Computed values

optB86b-vdW run on Zr2Nb2CN in P3m1 finished: density of states within about 0.2 eV of the Fermi energy = 0.686 states/eV per atom
SevenNet-l3i5 (machine-learned potential) run on MoRu3 in P6_3/mmc finished: atomic volume = 14.4 Å³ per atom
MACE-MPA-0 (machine-learned potential) run on SrMg5Te6 in C2/m finished: G_VRH = 23.15 GPa, VRH Young's modulus = 58.72 GPa, νH = 0.268, longitudinal wave velocity of the polycrystalline aggregate = 3.933 km s⁻¹, transverse sound velocity vt of the polycrystalline aggregate = 2.214 km s⁻¹, Debye temperature from elastic constants = 239.9 K
PBEsol run on CaCdPH in P6_3mc finished: ΔHf = -0.60 eV/atom
HSE06 run on AlNbO4 in P2/c finished: calculated band gap Eg = 4.75 eV
DD-r2SCANH run on ZnCdSn2P3As in P1, +2% biaxial strain in the (001) plane, other dimensions held finished: calculated band gap Eg = 0.92 eV
HSE06 run on ordered ScTlS0.5Se1.5 in P3m1 finished: calculated band gap Eg = 1.22 eV
LDA run on Zr5Li in P4/mmm finished: ΔHf = 0.08 eV/atom
PET-OMat-S (machine-learned potential) run on Ca2FeO3 in Immm (remark: without LO-TO splitting) finished: highest optical phonon frequency at Γ = 671 cm-1
r2SCAN run on In4BiSb3 in P-43m finished: lowest zone-center optical phonon frequency (negative if imaginary) = 33.71 cm-1
PET-OMAD-S (machine-learned potential) run on BaLaCd2Zn2 in P-3m1 finished: C44 = 11.22 GPa, νH = 0.299, longitudinal wave velocity of the polycrystalline aggregate = 3.075 km s⁻¹, transverse sound velocity vt of the polycrystalline aggregate = 1.646 km s⁻¹, Debye temperature from elastic constants = 182.9 K
PET-MAD-S 1.6 (machine-learned potential) run on CuPb2As3 in Cc finished: G_VRH = 19.37 GPa, VRH Young's modulus = 51.73 GPa, νH = 0.335, longitudinal wave velocity of the polycrystalline aggregate = 3.327 km s⁻¹, transverse sound velocity vt of the polycrystalline aggregate = 1.656 km s⁻¹, Debye temperature from elastic constants = 183.2 K
AM05 run on zirconium carbosulfide MAX phase, +3% biaxial strain in the (10-10) plane finished: density of states within about 0.2 eV of the Fermi energy = 0.211 states/eV per atom
SOGGA11-X run on ordered Mg2Ge0.5Sn0.5 in R-3m finished: calculated minimum direct band gap = 2.147 eV
HISS+SOC run on Sr2CuZn in Amm2, on the lattice of Sr2IrZn finished: calculated band gap Eg = 0.00 eV
M11 run on BaCaCdP2 in Cmc2_1 finished: calculated minimum direct band gap = 6.028 eV
r2SCAN run on Sn2InN in R3m finished: atomic volume = 21.1 Å³ per atom
sX-LDA run on Pt3Se8 in R-3 finished: density of states within about 0.4 eV of the Fermi energy = 0.395 states/eV per atom
HSE06 run on Ba2V3O9 in P2_1, -0.5% biaxial strain in the (001) plane finished: atomic volume = 15.0 Å³ per atom [measured: unstrained Ba2V3O9 (P21): volume 14.70 Å³/atom (diffraction)]
rev-vdW-DF2 run on Sr2MgS3 in P-3m1 finished: atomic volume = 23.7 Å³ per atom
PET-OMat-S (machine-learned potential) run on D019 Fe3Ga, -1.6% biaxial strain in the (10-10) plane finished: atomic volume = 11.9 Å³ per atom [measured: unstrained Fe3Ga (Pm-3m): volume 12.67 Å³/atom (diffraction)]
r2SCAN run on InMnVCl6 in P312 finished: ΔHf = -1.47 eV/atom
LDA run on BaPdZnSi in R3m finished: calculated band gap Eg = 0.00 eV
r2SCAN run on ordered Si0.5Ge0.375Sn0.125 in Cm, -1% biaxial strain in the (001) plane finished: atomic volume = 23.1 Å³ per atom
r2SCAN run on Ba2AgAuO4 in C2/m (remark: doubtful) finished: hole eff. mass (directional harmonic avg.) = 1.444 m₀
PBEsol run on Y2PTe in R-3m finished: Debye temperature from elastic constants = 336.6 K
optB86b-vdW run on WSn3S6Te2 in P3m1 finished: density of states within about 0.4 eV of the Fermi energy = 0.225 states/eV per atom
DD-r2SCANH run on InGaO3 II, -0.75% uniaxial strain along [11-20] finished: calculated band gap Eg = 4.37 eV [measured: unstrained InGaO3 (β-Ga2O3 type, C2/m): band gap 3.3 eV (approximate)]
HSE06 run on K3MgZnBiO6 in C2 (remark: without LO-TO splitting) finished: highest optical phonon frequency at Γ = 567 cm-1
r2SCAN run on BaBi2S2O4 in C2 finished: ΔHf = -1.15 eV/atom
HSE06 run on HfSi2C3 in P3m1 (remark: doubtful) finished: electron effective mass m* = 0.97 m₀
rVV10 run on BiTe2 in C2/m (remark: without LO-TO splitting) finished: highest optical phonon frequency at Γ = 159 cm-1